{"compound": "TaCr2", "space_group": "Fd-3m", "expt.": "TaCr2 (P63/mmc): volume = 14.11 Å³/atom (diffraction)", "method": "r2SCAN+rVV10", "volume [Å³/atom]": 13.6}
{"compound": "NiNbO4", "space_group": "I41md", "method": "r2SCAN meta-GGA", "bulk modulus [GPa]": 194}